Calculations on La2PtSi2 in #12 with PBEsol yield a lattice parameter along the a axis of 11.10 Å, a b lattice parameter of 4.276 Å, a unit-cell parameter c of 10.93 Å, a volumetric mass density of 7.732 g/cm³, a mean distance to the closest neighbouring atom of 2.690 Å and a conventional unit cell angle β of 118.8 °. Calculations on Cd5S2Se2Te in #8 with r2SCAN yield a lattice parameter along the a axis of 22.51 Å, a b lattice parameter of 4.324 Å and a unit-cell parameter c of 6.085 Å. Calculations on a Se_N center (site 1 of 2) in anti-bixbyite Mg3N2 (1 of 16 replaced) with r2SCAN yield a lattice parameter along the a axis of 10.10 Å, a ⟨d⟩ from the doped site to its 6 NNs of 2.523 Å and a per-atom volume change ΔV/V0 of 5.283 %. When TiN (Fm-3m) is measured, a = 4.234 Å (rock salt (B1), powder, X-ray diffraction). With PBEsol, we obtain for rock-salt TiN a lattice parameter along the a axis of 4.204 Å. With r2SCAN, we obtain for BaPd2P in #141 a lattice parameter along the a axis of 5.170 Å and a unit-cell parameter c of 15.48 Å. With r2SCAN, we obtain for In5Ga2Te5Se2 in Cm a lattice parameter along the a axis of 7.393 Å, a b lattice parameter of 4.274 Å and a unit-cell parameter c of 24.47 Å. With r2SCAN, we obtain for AuAgS4 in #13 a lattice parameter along the a axis of 8.052 Å, a b lattice parameter of 4.240 Å and a unit-cell parameter c of 8.661 Å. With r2SCAN, we obtain for Al substituting for Ni (site 1 of 3) in Mg3Ni5O8 in R-3m (1 in 10) (remark: not the ground state) a lattice parameter along the a axis of 5.931 Å, a unit-cell parameter c of 14.39 Å, a ⟨d⟩ from the doped site to its 6 NNs of 1.937 Å and a per-atom volume change ΔV/V0 of -0.425 %. Experimentally, Mn3ReO6 (P21/c) has a = 5.271 Å (single crystal, 120 K, single-crystal X-ray diffraction, on the paper's own axes). With r2SCAN, we obtain for Mn3ReO6 in P21/c (remark: not the ground state; doubtful: the run may have ended in a false, metastable or unconverged electronic or spin state) a lattice parameter along the a axis of 5.130 Å, a b lattice parameter of 5.286 Å, a unit-cell parameter c of 9.042 Å, a volumetric mass density of 7.348 g/cm³, a mean distance to the closest neighbouring atom of 1.957 Å and a minimum nearest-neighbour distance of 1.904 Å. With r2SCAN, we obtain for a Re_Ca center in triclinic CaGe2O5 (1 of 4 replaced) a lattice parameter along the a axis of 5.387 Å, a b lattice parameter of 5.537 Å, a unit-cell parameter c of 6.949 Å, a ⟨d⟩ from the doped site to its 8 NNs of 2.495 Å and a per-atom volume change ΔV/V0 of -0.423 %. With r2SCAN, we obtain for Pt2Au13 in #2 a lattice parameter along the a axis of 5.033 Å, a b lattice parameter of 7.093 Å and a unit-cell parameter c of 7.628 Å. With r2SCAN, we obtain for In4P3Sb in Amm2 a lattice parameter along the a axis of 4.290 Å, a b lattice parameter of 17.14 Å and a unit-cell parameter c of 12.12 Å.